Calculated properties

crystal  symmetry  theory  volume per atom [Å^3/atom]  observed
Sc2HfAlC  P4/mmm  r2SCAN  17.9  -
NbZn2  P6/mmm  HSE06  15.4  NbZn2 (P63/mmc): volume = 15.02 Å³/atom (diffraction)